DFT results

Within PET-MAD-S 1.6 (machine-learned potential), 2H-ScCuO2 (P63/mmc) is found to have an atomic volume of 12.7 Å³/atom. Experimentally, it has a volume of 12.78 Å³/atom (200 K, diffraction).
Within DFT-PBE, TaSiAs (P4/nmm) is found to have a near-Fermi-level density of states (DOS, window half-width ≈ 0.2 eV) of 0.244 states/eV per atom.
The (11-20) surface of w-BN (P63mc) (7.6 Å film) was studied in DFT-PBE, where its calculated bandgap equals 3.97 eV. When bulk BN (hexagonal, P63/mmc) is measured, the band gap is 6.4 eV (approximate).
the epsilon-Ti₂N (001) surface (P4₂/mnm) (6.0 Å slab) was studied in DFT (LDA), where its work function Φ equals 3.39 eV.